Relaxed structures from a DFT study of Mn on Zr's site in PbZrO3 (Pbam)

They can include metastable forms and reference structures, such as a clean host or a free molecule. Learned potentials proposed many of the starting structures, and made any amorphous part.

A periodic cell (MnO48Pb16Zr15, charge +2, atomic moments summing to 1.1 μB), relaxed in r2SCAN with forces of up to 0.11 eV/Å left:
80
Lattice="-5.9157 0 8.2202 5.9157 0 8.2202 0 11.8259 0" pbc="T T T"
O 0.283 3.05 1.771
O -0.111 8.948 1.756
Mn 1.448 4.488 2.027
Zr -1.378 7.361 2.043
O 0.096 5.787 2.145
O 0.03 0.053 2.376
Pb 1.165 1.542 4.019
O 1.539 4.128 3.961
Pb -1.703 4.46 3.963
O -1.283 1.891 4.091
Pb 1.788 7.38 4.117
O -1.585 7.671 4.095
O 1.332 9.96 4.102
Pb -1.138 10.313 4.235
O 3.067 5.808 5.655
O 0.073 0.051 5.791
O -2.848 5.823 5.887
O 0.178 6.063 6.008
O -2.854 11.746 5.964
O 3.082 11.75 5.99
Zr -1.529 1.491 6.143
Zr 4.401 1.507 6.191
Zr 1.43 4.437 6.162
Zr -1.39 7.359 6.175
Zr -4.37 10.393 6.157
Zr 1.567 10.388 6.161
O 3.065 3.043 6.324
O -3.21 8.663 6.297
O -0.264 9.094 6.342
O 0.124 2.9 6.403
O 2.703 8.643 6.362
O -2.875 2.994 6.498
O -1.193 1.155 8.216
O 4.73 1.233 8.233
Pb 1.207 1.575 8.19
O 1.766 4.78 8.187
O 4.161 7.03 8.189
O -1.776 7.062 8.218
Pb 1.776 7.457 8.242
Pb -1.193 10.318 8.192
Pb 4.747 10.282 8.247
O -4.694 10.684 8.198
O 1.195 10.674 8.211
Pb -4.683 1.718 8.272
Pb -1.809 4.42 8.253
Pb 4.239 4.394 8.295
Pb -4.192 7.394 8.252
O -4.196 4.763 8.353
O 0.212 2.81 10.011
O -3.123 8.733 10.041
O 2.875 8.768 10.027
O -0.122 8.947 9.999
O 3.177 3.122 10.077
O -2.859 3.155 10.128
Zr -1.513 1.456 10.247
Zr 4.347 1.429 10.279
Zr 1.406 4.476 10.276
Zr -1.407 7.427 10.272
Zr 1.544 10.336 10.285
Zr -4.363 10.369 10.266
O 2.91 0.054 10.419
O -0.114 5.829 10.429
O -2.939 0.021 10.473
O -3.074 5.827 10.604
O 2.997 5.89 10.557
O -0.026 0.019 10.664
Pb -2.032 4.344 12.138
Pb 1.183 1.514 12.29
O -1.29 2.015 12.322
O 1.605 4.124 12.34
O -1.668 7.733 12.303
O 1.335 9.964 12.314
Pb -1.195 10.393 12.404
Pb 1.828 7.447 12.459
O 0.045 0.065 13.943
O 0.131 6.034 14.272
Zr 1.45 4.465 14.37
Zr -1.397 7.378 14.357
O -0.249 9.064 14.578
O 0.16 2.884 14.693

A periodic cell (MnO48Pb16Zr15, charge +2, atomic moments summing to 1.1 μB), relaxed in r2SCAN with forces of up to 0.16 eV/Å left:
80
Lattice="-5.9157 0 8.2202 5.9157 0 8.2202 0 11.8259 0" pbc="T T T"
O -0.183 8.944 1.772
O 0.281 2.958 1.854
Zr -1.395 7.292 2.046
Mn 1.464 4.394 2.059
O 0.072 5.764 2.235
O 0.035 0.075 2.472
Pb 0.988 1.626 4.028
O 1.526 4.023 3.968
Pb 1.768 7.254 3.966
O -1.346 1.914 4.09
Pb -1.747 4.438 4.08
O -1.628 7.681 4.095
O 1.304 9.788 4.109
Pb -1.186 10.248 4.188
O 0.05 0.06 5.652
O 2.789 5.997 5.664
O -3.023 5.92 5.878
O 2.933 0.009 5.99
O -0.039 5.888 5.954
O -2.927 11.779 5.972
Zr -1.586 1.473 6.162
Zr 4.356 1.469 6.177
Zr 1.404 4.436 6.212
Zr -1.442 7.351 6.18
Zr -4.395 10.344 6.172
Zr 1.541 10.342 6.168
O 0.174 2.806 6.332
O 3.167 3.173 6.289
O -2.818 3.076 6.426
O -3.166 8.716 6.353
O -0.265 9.063 6.366
O 2.814 8.788 6.522
O -1.22 1.151 8.206
O 4.707 1.255 8.247
Pb 1.159 1.509 8.226
O 1.736 4.722 8.201
O -1.799 7.017 8.228
O 4.133 6.953 8.205
Pb -4.203 7.345 8.246
Pb 4.679 10.21 8.196
Pb -1.258 10.272 8.239
O -4.727 10.668 8.225
O 1.125 10.705 8.2
Pb -4.709 1.63 8.286
Pb 4.259 4.344 8.278
Pb -1.834 4.378 8.283
Pb 1.773 7.433 8.265
O -4.249 4.691 8.377
O 0.126 2.818 10.035
O -3.151 8.713 10.011
O 2.831 8.753 9.998
O -0.157 8.934 9.998
O -2.897 3.139 10.121
O 3.136 3.107 10.087
Zr -1.574 1.449 10.286
Zr 4.287 1.431 10.269
Zr 1.396 4.43 10.29
Zr -1.412 7.385 10.264
Zr -4.4 10.328 10.256
Zr 1.516 10.322 10.277
O 2.899 0.02 10.399
O -0.084 5.853 10.41
O -2.996 11.82 10.489
O -3.144 5.844 10.61
O 2.926 5.916 10.611
O -0.071 11.803 10.623
O -1.332 1.842 12.324
Pb -1.835 4.344 12.284
O -1.733 7.706 12.295
O 1.308 9.982 12.31
Pb -1.2 10.412 12.348
Pb 1.119 1.477 12.366
O 1.547 4.099 12.355
Pb 1.812 7.369 12.381
O -0.047 11.804 13.997
O -0.093 5.853 14.271
Zr 1.391 4.436 14.388
Zr -1.46 7.364 14.352
O 0.19 2.785 14.623
O -0.202 8.955 14.615

A periodic cell (MnO48Pb16Zr15, charge +1, atomic moments summing to 2 μB), relaxed in r2SCAN with forces of up to 0.23 eV/Å left:
80
Lattice="-5.9157 0 8.2202 5.9157 0 8.2202 0 11.8259 0" pbc="T T T"
O 0.307 3.027 1.82
O -0.147 8.958 1.758
Zr -1.361 7.313 2.043
O 0.108 5.808 2.167
O 0.011 0.063 2.393
O 1.55 4.197 3.976
Pb -1.733 4.389 4.018
Pb 1.756 7.233 4.019
Pb 1.147 1.559 4.08
O -1.312 1.889 4.1
O -1.604 7.691 4.089
O 1.308 9.965 4.103
Pb -1.13 10.298 4.206
O -0.005 0.005 5.781
O 2.891 5.972 5.766
O -2.972 5.913 5.86
O 2.962 0.014 6.023
O 0.014 5.927 6.005
O -2.946 11.815 5.973
Zr 1.424 4.45 6.143
Zr -1.545 1.473 6.16
Zr 4.378 1.474 6.172
Zr -1.414 7.362 6.175
Zr -4.374 10.362 6.174
Zr 1.55 10.357 6.163
O 0.201 2.808 6.343
O 3.165 3.137 6.26
O -3.152 8.727 6.341
O -0.219 9.04 6.37
O -2.797 3.068 6.452
O 2.807 8.777 6.486
O -1.192 1.171 8.221
O 4.724 1.309 8.246
Pb 1.174 1.546 8.209
O 1.77 4.697 8.192
O 4.166 7.005 8.215
O -1.78 7.05 8.218
Pb 1.802 7.435 8.235
Pb 4.707 10.219 8.212
Pb -1.215 10.306 8.214
O -4.718 10.727 8.211
O 1.156 10.709 8.218
Pb -4.725 1.711 8.313
Pb -1.816 4.406 8.305
Pb 4.228 4.353 8.263
O -4.205 4.698 8.336
Pb -4.182 7.375 8.278
O 0.174 2.818 10.043
O -3.127 8.747 10.018
O 2.842 8.757 10.009
O -0.147 8.956 10.002
O -2.859 3.139 10.132
O 3.192 3.134 10.118
Zr 4.326 1.414 10.297
Zr -1.544 1.462 10.287
Mn -4.428 4.462 10.276
Zr 1.413 4.451 10.275
Zr -1.409 7.401 10.269
Zr 1.532 10.329 10.275
Zr -4.38 10.363 10.272
O -2.966 0.013 10.437
O 2.903 0.043 10.416
O -0.04 5.882 10.381
O -3.086 5.871 10.545
O 2.963 5.922 10.584
O -0.043 11.813 10.639
O -1.301 1.85 12.327
O 1.608 4.103 12.344
Pb -1.872 4.368 12.258
O -1.669 7.693 12.304
O 1.307 9.978 12.314
Pb 1.146 1.49 12.366
Pb 1.85 7.4 12.373
Pb -1.168 10.377 12.358
O -0.029 11.813 13.979
O -0.013 5.895 14.264
Zr 1.443 4.461 14.39
Zr -1.435 7.364 14.359
O 0.24 2.776 14.629
O -0.2 9.001 14.623

A periodic cell (MnO48Pb16Zr15, charge -3, atomic moments summing to 4.1 μB), relaxed in r2SCAN with forces of up to 0.17 eV/Å left:
80
Lattice="-5.9157 0 8.2202 5.9157 0 8.2202 0 11.8259 0" pbc="T T T"
O -0.292 9.12 1.82
O 0.279 2.597 1.904
Mn 1.039 4.501 2.133
O 0.307 6.434 2.073
Zr -1.471 7.435 2.077
Zr 1.488 10.339 2.071
O -0.036 11.775 2.519
Pb -1.502 4.381 3.824
Pb 1.203 1.618 3.9
Pb 1.688 7.315 3.878
O -1.28 1.851 4.143
O -1.57 7.676 4.127
O 1.279 9.941 4.143
O 1.591 4.099 4.174
Pb -1.175 10.385 4.168
O 2.975 5.885 5.919
O -3.026 5.973 5.926
O -0.045 11.775 5.876
O -2.947 0.013 6.003
O 0.014 5.923 6.083
O 3.015 11.765 6.053
Zr -1.523 1.514 6.181
Zr 4.375 1.488 6.203
Zr 1.407 4.453 6.197
Zr -1.439 7.341 6.211
O -3.097 8.784 6.223
Zr -4.353 10.357 6.209
Zr 1.531 10.371 6.158
O 0.145 2.839 6.496
O 3.079 3.023 6.472
O 2.81 8.782 6.509
O -0.154 8.958 6.474
O -2.908 2.978 6.581
O -1.18 1.094 8.25
Pb -4.639 1.632 8.24
Pb 1.201 1.577 8.227
Pb 4.158 4.448 8.224
O 4.14 7.017 8.243
Pb 1.726 7.449 8.183
Pb -1.197 10.263 8.163
Pb 4.656 10.284 8.186
O -4.704 10.661 8.243
O 1.173 10.7 8.241
O 4.684 1.113 8.257
O 1.821 4.73 8.27
O -4.241 4.796 8.27
O -1.786 7.197 8.256
Pb -1.961 4.397 8.446
Pb -4.321 7.203 8.352
O 0.194 2.824 10.027
O 2.757 8.757 9.99
O -0.218 9.071 10.038
O -2.726 3.009 10.152
O 3.174 3.092 10.19
O -3.234 8.676 10.223
Zr -1.515 1.397 10.298
Zr 4.386 1.426 10.277
Zr 1.418 4.462 10.346
Zr -1.412 7.397 10.295
Zr 1.512 10.351 10.3
O 0.041 5.961 10.352
O -2.997 11.817 10.451
O 2.977 11.781 10.5
O -2.871 5.918 10.612
O 3.002 5.89 10.648
O 0.058 0.032 10.696
Pb -1.982 4.375 12.144
O 1.282 9.977 12.347
Pb 1.154 1.476 12.37
O -1.308 1.792 12.365
O 1.392 4.118 12.365
O -1.523 7.745 12.355
Pb -1.137 10.309 12.443
Pb 1.808 7.364 12.509
O 0.033 0.019 14.037
Zr 1.443 4.439 14.394
O 0.04 5.974 14.365
Zr -1.467 7.348 14.37
O -0.22 9.043 14.606
O 0.125 2.85 14.727

A periodic cell (MnO96Pb32Zr31, charge +3, atomic moments summing to 2 μB), relaxed in r2SCAN:
160
Lattice="0 11.8259 -8.2202 0 -11.8259 -8.2202 -11.8314 0 -8.2202" pbc="T T T"
O -8.828 0.015 -22.334
O -11.729 0.165 -22.281
O -10.435 4.106 -20.708
O -10.522 -1.815 -20.538
Pb -10.648 1.429 -20.507
O -5.934 0.094 -18.995
O -11.76 0.073 -18.836
O -8.794 -0.008 -18.715
O -11.775 -5.864 -18.598
O -11.687 6.04 -18.633
Zr -10.395 -7.376 -18.473
Zr -10.256 -1.434 -18.476
Zr -7.406 1.512 -18.451
O -8.773 3.07 -18.501
Zr -10.47 4.429 -18.452
O -9.095 -3.122 -18.297
O -6.163 -2.749 -18.259
O -11.648 -8.974 -18.172
O -11.717 2.89 -18.224
O -5.707 2.852 -18.166
O -7.15 1.174 -16.451
O -10.043 4.759 -16.473
O -7.741 6.996 -16.467
Pb -10.615 -10.188 -16.38
O -7.699 -4.793 -16.399
Pb -10.129 -4.423 -16.414
Pb -7.13 -1.523 -16.402
O -10.621 -1.141 -16.431
O -4.777 -1.118 -16.446
O -1.159 1.187 -16.394
Pb -10.643 1.506 -16.408
Pb -4.671 1.555 -16.39
Pb -7.635 4.461 -16.368
Pb -10.119 7.479 -16.377
Pb -7.706 -7.368 -16.347
O -10.083 -7.021 -16.283
O -11.665 -8.636 -14.825
O -9.088 -3.176 -14.571
O -3.135 -3.058 -14.633
O -6.075 -2.878 -14.648
O -0.194 -2.767 -14.583
O -11.625 2.798 -14.598
O -5.715 2.825 -14.621
O -8.673 3.128 -14.58
O -2.731 3.108 -14.632
O -9.038 8.76 -14.61
O -8.842 -8.687 -14.469
Mn -10.443 -7.332 -14.441
Zr -10.29 -1.493 -14.365
Zr -4.404 -1.479 -14.361
Zr -7.465 1.477 -14.365
Zr -10.417 4.457 -14.358
Zr -4.488 4.46 -14.351
Zr -7.353 7.396 -14.375
Zr -10.275 10.397 -14.368
Zr -4.522 -7.372 -14.349
O -11.687 -5.971 -14.313
Zr -7.324 -4.432 -14.337
Zr -1.571 1.4 -14.347
O -5.952 5.878 -14.294
O -8.903 0.016 -14.21
O -2.984 0.022 -14.242
O -6.011 -6.001 -14.137
O -2.974 -5.887 -14.001
O -5.945 -0.003 -14.012
O -8.873 5.902 -14.039
O -2.913 5.898 -13.995
O -8.889 -6.107 -13.945
Pb -8.211 -7.633 -12.458
Pb -4.637 -10.369 -12.364
O -7.207 -9.56 -12.357
Pb -1.786 -7.366 -12.355
Pb -10.667 1.449 -12.353
Pb -1.736 4.429 -12.365
O -4.231 -7.776 -12.301
Pb -10.075 -4.428 -12.326
Pb -4.123 -4.446 -12.27
O -7.552 -4.06 -12.327
O -1.61 -4.044 -12.314
O -10.527 -1.865 -12.316
O -4.585 -1.813 -12.314
Pb -7.101 -1.417 -12.254
Pb -4.791 1.478 -12.294
O -7.252 1.849 -12.312
O -1.318 1.873 -12.328
O -10.231 4.116 -12.296
O -4.262 4.081 -12.315
Pb -7.713 4.482 -12.349
Pb -4.079 7.392 -12.25
O -7.538 7.676 -12.319
O -4.595 9.996 -12.328
Pb -7.113 10.356 -12.291
Pb -1.136 -1.589 -12.232
Pb -10.024 7.433 -12.245
O -8.703 -6.136 -10.894
O -2.922 -5.908 -10.695
O -11.804 0.017 -10.63
O -5.911 0.013 -10.615
O -8.837 5.877 -10.557
O -2.899 5.891 -10.618
O -8.824 -0.054 -10.458
O -2.92 -0.043 -10.399
O -5.852 5.979 -10.412
Zr -4.469 -7.371 -10.256
O -5.81 -5.844 -10.348
Zr -7.316 -4.465 -10.307
Zr -1.421 -4.469 -10.253
Zr -10.282 -1.474 -10.253
Zr -4.373 -1.469 -10.254
Zr -7.472 1.5 -10.257
Zr -1.542 1.458 -10.267
Zr -4.485 4.457 -10.26
Zr -1.397 7.376 -10.258
Zr -4.398 10.378 -10.274
Zr -1.505 -10.366 -10.246
Zr -7.332 7.381 -10.243
O -9.139 -3.222 -10.084
O -0.244 -2.75 -10.081
O -3.183 8.734 -10.095
O -3.17 -3.126 -10.009
O -6.147 -2.815 -10.04
O -5.747 2.838 -10.024
O -2.82 3.041 -9.955
O -8.745 3.07 -9.955
O -0.235 9.063 -10.036
O -2.7 -8.686 -9.907
O -4.07 -7.016 -8.19
O -1.762 -4.871 -8.208
Pb -4.187 -4.431 -8.198
Pb -7.116 -1.534 -8.217
Pb -1.211 -1.528 -8.192
O -10.605 -1.184 -8.207
O -4.756 -1.142 -8.195
O -1.169 1.13 -8.201
O -7.167 1.162 -8.193
Pb -4.663 1.576 -8.245
Pb -1.779 4.366 -8.18
O -4.155 4.798 -8.189
O -1.764 7.117 -8.214
Pb -4.156 7.45 -8.213
Pb -1.203 10.286 -8.192
Pb -1.697 -7.504 -8.106
O -5.733 2.828 -6.469
O -3.07 -3.078 -6.395
O -0.147 -2.875 -6.442
O -6.09 -2.827 -6.411
O -2.776 3.083 -6.406
Zr -1.381 -4.484 -6.153
Zr -7.414 1.454 -6.198
Zr -1.426 7.401 -6.153
Zr -4.366 -1.504 -6.149
Zr -1.542 1.454 -6.138
O -3.011 0.033 -5.982
O -0.011 5.918 -6.031
O -0.008 -0.03 -5.775
O -5.96 0.064 -5.702
O -1.551 -4.112 -4.113
O -1.344 1.841 -4.08
Pb -1.151 -1.501 -4.042
O -2.986 0.044 -2.18

A periodic cell (MnO96Pb32Zr31, charge +1, atomic moments summing to 2 μB), relaxed in r2SCAN with forces of up to 0.11 eV/Å left:
160
Lattice="0 11.8259 -8.2202 0 -11.8259 -8.2202 -11.8314 0 -8.2202" pbc="T T T"
O -8.879 0.009 -22.41
O -11.799 0.081 -22.24
O -10.312 4.192 -20.665
Pb -10.695 1.576 -20.611
O -10.524 -1.855 -20.542
O -11.815 0.021 -18.871
O -5.92 0.011 -18.88
O -8.84 -0.031 -18.631
Zr -10.414 -7.381 -18.463
Zr -10.294 -1.459 -18.475
Zr -7.459 1.476 -18.495
Zr -10.417 4.447 -18.517
O -11.654 2.827 -18.266
O -8.713 3.096 -18.316
O -11.635 -9.019 -18.241
O -9.096 -3.116 -18.239
O -6.13 -2.807 -18.233
O -5.734 2.82 -18.222
O -7.706 -4.808 -16.425
Pb -10.096 -4.464 -16.362
Pb -7.153 -1.511 -16.444
O -10.656 -1.12 -16.424
O -4.765 -1.117 -16.427
O -7.11 1.145 -16.429
Pb -10.637 1.538 -16.445
Pb -4.72 1.528 -16.439
Pb -7.683 4.395 -16.446
O -10.085 4.74 -16.449
O -7.705 7.015 -16.429
Pb -10.086 7.45 -16.443
Pb -10.625 -10.141 -16.334
Pb -7.734 -7.405 -16.333
O -10.145 -7.152 -16.296
O -11.552 -8.832 -14.581
O -9.064 -3.112 -14.638
O -3.148 -3.071 -14.642
O -6.097 -2.859 -14.638
O -0.204 -2.798 -14.625
O -11.635 2.795 -14.601
O -5.715 2.802 -14.616
O -8.681 3.11 -14.595
O -2.732 3.127 -14.575
O -9.057 8.75 -14.634
O -8.802 -8.679 -14.491
Zr -7.476 -10.354 -14.361
Mn -10.365 -7.371 -14.362
Zr -4.508 -7.371 -14.368
Zr -7.341 -4.426 -14.375
Zr -10.298 -1.477 -14.36
Zr -4.401 -1.472 -14.363
Zr -1.573 1.441 -14.358
Zr -7.464 1.468 -14.366
Zr -10.423 4.449 -14.368
Zr -4.494 4.439 -14.372
Zr -7.349 7.371 -14.372
Zr -10.304 10.371 -14.379
O -11.743 -6.043 -14.27
O -5.989 -5.962 -14.221
O -8.892 0.004 -14.205
O -2.987 0.029 -14.232
O -5.922 5.905 -14.213
O -9 -5.98 -14.098
O -2.994 -5.889 -13.99
O -5.95 -0.018 -13.971
O -8.89 5.907 -13.996
O -2.941 5.908 -14.014
Pb -7.783 -7.41 -12.43
Pb -10.079 -4.56 -12.374
Pb -1.732 4.407 -12.37
Pb -4.766 -10.36 -12.336
O -7.229 -9.967 -12.322
O -4.3 -7.759 -12.318
Pb -1.819 -7.406 -12.299
Pb -4.121 -4.457 -12.289
O -7.608 -4.146 -12.338
O -1.641 -4.054 -12.317
O -10.523 -1.88 -12.317
O -4.583 -1.842 -12.315
Pb -1.139 -1.511 -12.26
Pb -7.098 -1.425 -12.261
Pb -10.692 1.476 -12.309
Pb -4.79 1.49 -12.287
O -7.249 1.86 -12.313
O -1.318 1.869 -12.323
O -10.238 4.082 -12.294
O -4.295 4.076 -12.32
Pb -7.723 4.452 -12.319
Pb -10.033 7.398 -12.287
Pb -4.084 7.354 -12.329
O -7.578 7.731 -12.313
O -4.604 9.992 -12.321
Pb -7.085 10.371 -12.32
O -2.97 -5.899 -10.663
O -8.91 -5.907 -10.637
O -5.936 -0.005 -10.637
O -8.891 5.895 -10.582
O -2.969 5.92 -10.634
O -8.866 -0.008 -10.472
O -5.909 -5.903 -10.396
O -0.006 -5.914 -10.39
O -2.956 -0.014 -10.418
O -5.92 5.919 -10.427
O -0.006 5.913 -10.403
Zr -1.541 -10.355 -10.256
Zr -4.493 -7.382 -10.252
Zr -7.353 -4.463 -10.279
Zr -1.431 -4.456 -10.26
Zr -10.293 -1.464 -10.261
Zr -4.385 -1.476 -10.257
Zr -7.476 1.489 -10.253
Zr -1.538 1.455 -10.263
Zr -4.495 4.45 -10.274
Zr -7.347 7.377 -10.256
Zr -1.426 7.365 -10.262
Zr -4.391 10.363 -10.266
O -2.756 -8.715 -10.048
O -9.055 -3.078 -9.975
O -3.168 -3.111 -10
O -6.134 -2.817 -10.042
O -0.234 -2.788 -10.045
O -5.724 2.803 -10.035
O -8.713 3.098 -9.993
O -2.782 3.078 -10.006
O -3.154 8.736 -10.035
O -0.196 9.002 -9.994
O -1.17 -10.582 -8.182
Pb -1.663 -7.474 -8.157
O -4.126 -7.06 -8.203
O -1.76 -4.802 -8.205
Pb -4.148 -4.413 -8.173
Pb -1.212 -1.557 -8.175
Pb -7.135 -1.543 -8.207
O -10.645 -1.122 -8.21
O -4.745 -1.141 -8.205
O -1.176 1.148 -8.208
O -7.148 1.175 -8.198
Pb -4.729 1.544 -8.197
Pb -1.759 4.364 -8.221
O -4.151 4.78 -8.207
O -1.79 7.051 -8.204
Pb -4.164 7.438 -8.217
Pb -1.201 10.284 -8.222
O -3.094 -3.097 -6.383
O -0.137 -2.898 -6.438
O -6.099 -2.837 -6.405
O -5.771 2.838 -6.4
O -2.788 3.084 -6.4
Zr -1.352 -4.53 -6.151
Zr -4.371 -1.491 -6.151
Zr -1.548 1.457 -6.147
Zr -1.433 7.382 -6.15
O -2.989 0.012 -6.003
O -0.019 5.91 -6.004
O -5.947 0.011 -5.787
O -0.036 -0.047 -5.768
O -1.572 -4.128 -4.111
Pb -1.152 -1.482 -4.081
O -1.33 1.841 -4.095
O -0.024 -0.018 -2.437
O -2.969 0.009 -2.165

A periodic cell (MnO96Pb32Zr31, charge -1, atomic moments summing to 3.9 μB), relaxed in r2SCAN:
160
Lattice="0 11.8259 -8.2202 0 -11.8259 -8.2202 -11.8314 0 -8.2202" pbc="T T T"
O -8.868 -0.028 -22.439
Pb -10.678 1.597 -20.679
O -10.524 -1.858 -20.556
O -10.288 4.141 -20.626
O -5.912 -0.007 -18.87
O -8.837 -0.048 -18.63
Zr -10.424 -7.386 -18.469
Zr -10.301 -1.464 -18.499
Zr -7.46 1.459 -18.51
Zr -10.416 4.442 -18.524
O -6.135 -2.82 -18.257
O -11.669 2.826 -18.263
O -8.723 3.072 -18.302
O -9.102 -3.122 -18.243
O -5.738 2.811 -18.238
Pb -10.631 1.531 -16.458
Pb -4.72 1.525 -16.461
Pb -7.69 4.39 -16.46
O -10.087 4.744 -16.454
Pb -10.102 7.445 -16.463
Pb -10.608 -10.141 -16.368
Pb -7.743 -7.451 -16.357
O -10.151 -7.198 -16.356
O -7.72 -4.79 -16.442
Pb -10.101 -4.449 -16.398
Pb -7.15 -1.536 -16.447
O -10.663 -1.13 -16.438
O -4.764 -1.148 -16.435
O -7.105 1.131 -16.446
O -7.72 7.021 -16.446
O -9.077 -3.105 -14.656
O -3.153 -3.084 -14.643
O -6.112 -2.869 -14.634
O -11.635 2.795 -14.622
O -5.71 2.781 -14.646
O -8.682 3.1 -14.617
O -2.717 3.154 -14.563
O -9.083 8.719 -14.638
O -11.563 -8.936 -14.542
O -8.585 -8.763 -14.54
Mn -10.39 -7.387 -14.382
Zr -4.51 -7.385 -14.396
Zr -7.368 -4.45 -14.387
Zr -10.307 -1.478 -14.373
Zr -4.39 -1.47 -14.385
Zr -7.462 1.459 -14.389
Zr -1.554 1.466 -14.384
Zr -10.428 4.443 -14.378
Zr -4.51 4.441 -14.372
Zr -7.364 7.365 -14.392
Zr -10.303 10.357 -14.396
O -6.019 -5.998 -14.254
O -5.963 5.879 -14.27
O -8.885 -0.005 -14.229
O -2.983 0.031 -14.244
O -9.031 -5.96 -14.115
O -3.005 -5.896 -14.007
O -5.946 -0.028 -14.001
O -0.001 0.022 -14.032
O -8.906 5.907 -14.009
O -3.014 5.929 -13.987
Pb -1.576 4.527 -12.56
Pb -7.805 -7.48 -12.508
Pb -10.158 -4.617 -12.424
O -7.592 -4.146 -12.357
Pb -4.755 -10.353 -12.345
O -7.212 -10.008 -12.329
O -4.303 -7.756 -12.332
Pb -1.827 -7.4 -12.333
Pb -4.128 -4.447 -12.31
O -1.651 -4.08 -12.33
O -10.533 -1.854 -12.331
O -4.591 -1.851 -12.339
Pb -7.084 -1.471 -12.308
Pb -1.14 -1.452 -12.308
Pb -10.684 1.469 -12.314
Pb -4.779 1.502 -12.332
O -7.241 1.85 -12.335
O -1.305 1.835 -12.337
O -10.236 4.078 -12.315
O -4.428 4.068 -12.337
Pb -7.731 4.433 -12.32
Pb -10.048 7.382 -12.314
Pb -4.13 7.362 -12.312
O -7.584 7.716 -12.327
O -4.579 9.973 -12.324
Pb -7.071 10.335 -12.312
O -2.979 -5.915 -10.664
O -5.928 -0.016 -10.674
O -8.932 -5.901 -10.64
O -0.017 -0.025 -10.635
O -8.906 5.896 -10.607
O -2.978 5.91 -10.644
O -8.862 -0.022 -10.471
O -0.018 5.914 -10.48
O -5.919 -5.905 -10.388
O -0.026 -5.929 -10.399
O -2.954 -0.02 -10.435
O -5.929 5.907 -10.415
Zr -1.539 -10.357 -10.269
Zr -4.514 -7.381 -10.275
Zr -7.384 -4.476 -10.312
Zr -1.438 -4.451 -10.278
Zr -10.295 -1.473 -10.283
Zr -4.386 -1.471 -10.285
Zr -7.459 1.468 -10.273
Zr -1.532 1.472 -10.297
Zr -4.479 4.438 -10.314
Zr -7.354 7.361 -10.268
Zr -1.449 7.365 -10.28
Zr -4.385 10.357 -10.274
O -2.769 -8.725 -10.058
O -6.138 -2.83 -10.072
O -9.051 -3.072 -9.98
O -3.177 -3.119 -10.042
O -0.213 -2.825 -10.035
O -11.648 2.801 -10.049
O -5.734 2.797 -10.029
O -2.831 3.028 -9.971
O -8.71 3.071 -10.035
O -3.169 8.722 -10.009
O -0.211 9.001 -10.026
Pb -7.147 -1.575 -8.254
Pb -4.673 1.545 -8.264
O -1.175 -10.607 -8.201
Pb -1.718 -7.423 -8.229
O -4.131 -7.078 -8.221
O -1.806 -4.805 -8.226
Pb -4.205 -4.398 -8.229
Pb -1.212 -1.507 -8.239
O -10.651 -1.153 -8.224
O -4.754 -1.169 -8.231
O -7.102 1.105 -8.23
O -1.177 1.136 -8.222
Pb -1.766 4.36 -8.241
O -4.149 4.77 -8.215
O -1.79 7.04 -8.22
Pb -4.184 7.424 -8.224
Pb -1.194 10.295 -8.23
O -3.177 -3.103 -6.435
O -6.123 -2.841 -6.406
O -0.192 -2.827 -6.425
O -5.674 2.761 -6.402
O -2.755 3.102 -6.401
O -0.204 9.002 -6.42
Zr -1.446 -4.432 -6.176
Zr -4.387 -1.48 -6.17
Zr -7.421 1.406 -6.18
Zr -1.538 1.456 -6.165
Zr -1.44 7.378 -6.163
O -2.967 -0.006 -6.03
O -0.031 5.898 -6.014
O -0.137 -5.927 -5.888
O -5.909 -0.038 -5.753
O -0.011 -0.01 -5.783
O -1.679 -4.055 -4.103
Pb -1.163 -1.466 -4.092
O -1.338 1.83 -4.109
O -0.02 -0.012 -2.436
O -2.955 -0.012 -2.173
